Calculated properties

mTASK run on magnesium metagermanate ilmenite, uniaxial [0001] strain of -0.5% finished: theoretical Eg = 6.37 eV; vs experimental value: unstrained MgGeO3 (Pbca): optical gap 5.68 eV (polycrystal, 295 K, diffuse reflectance)
PET-OMat-S (machine-learned potential) run on CsTlZn2P2 (P-3m1) finished: lowest optical phonon frequency at Γ (imaginary shown as negative) = 25.06 cm-1
HSE06 run on LaMoN3 (P21/m) finished: theoretical Eg = 2.37 eV
SOGGA run on CoNi5Cu4 (P4/mmm) finished: volume per atom = 10.6 Å^3/atom
PBEsol0 run on KCrTeO6 (P312), under an applied pressure of 5 GPa finished: theoretical Eg = 3.14 eV
r²SCAN run on BeZnSe2 (Cc) finished: ΔE relative to the Cm configuration = 0.048 meV per atom
r²SCAN run on BaGeBr6 (Fm-3m) (remark: doubtful) finished: mh* (harmonic average over directions) = 2.111 m_e
PBEsol run on Ca2TiSnPN3 (Pm), biaxially strained by +2.4% in the (001) plane finished: volume per atom = 15.0 Å^3/atom